Computed values

r2SCAN meta-GGA predicts that Re₄Fe₂PtNi₃ (space group P4mm) has a density of states N(E) averaged over approximately E_F ± 0.2 eV of 0.843 states/eV per atom, a spin polarization near E_F of 9.01 % and a maximum local spin moment of 2.420 μ_B.

GGA-PBEsol predicts that PbVO₃ (space group P2₁/m) (moments aligned ferromagnetically) has a volume per atom of 15 Å^3/atom. In experiments on PbVO3 (P4mm), the volume is 13.53 Å³/atom (300 K, diffraction).